{"compound": "monoclinic SnMgO₂", "space_group": "P2₁/m, no. 11", "method": "PET-OMAD-S (machine-learned potential)", "cell volume per atom [Å3/atom]": 16.1}
{"compound": "tetragonal CoNiAl₂", "space_group": "P4/mmm, no. 123", "system": "+1% biaxial strain in the (001) plane", "method": "GGA-PBEsol", "out-of-plane strain ε_⊥ for the (001) orientation [%]": -1.334}
{"compound": "trigonal Ga₃Al₃As₂PSb₃", "space_group": "P31c, no. 159", "method": "PET-OMat-S+D3(BJ) (machine-learned potential)", "longitudinal wave speed c_L in a polycrystal [km s⁻¹]": 4.750, "polycrystalline shear wave velocity [km s⁻¹]": 2.637, "Debye temperature from elastic wave velocities [K]": 298.2}
{"compound": "KAgF2", "space_group": "P-3m1", "method": "GGA-PBEsol", "remark": "without LO-TO splitting", "highest phonon wavenumber at q = 0 (without LO–TO splitting) [cm-1]": 286}
{"compound": "trigonal CuCo", "space_group": "P-3m1, no. 164", "method": "GGA-PBE", "theoretical density [g/cc]": 8.845, "average nearest-neighbor distance ⟨d_NN⟩ [Å]": 2.474, "unit-cell edge length a [Å]": 2.524, "c-axis lattice parameter [Å]": 8.335, "mean distance d_avg of the 12 nearest atoms from the Cu site [Å]": 2.555}
{"compound": "tetragonal GeHf₂N₄", "space_group": "I-42d, no. 122", "method": "GGA-PBE", "ε_s": 30.6}
{"compound": "monoclinic Pt₂Ni₂Ga₃Al₃", "space_group": "Pm, no. 6", "system": "+3% biaxial strain in the (001) plane, other dimensions held", "method": "r²SCAN", "calculated band gap [eV]": 0.00}
{"compound": "cubic KBH₄", "space_group": "F-43m, no. 216", "experimental value": "KBH4 (rock salt type, face-centred cubic, Fm-3m): highest zone-centre phonon = 2305 cm⁻¹ (powder, Raman spectroscopy)", "method": "GGA-PBE", "remark": "without LO-TO splitting", "highest phonon wavenumber at q = 0 (without LO–TO splitting) [cm-1]": 2344}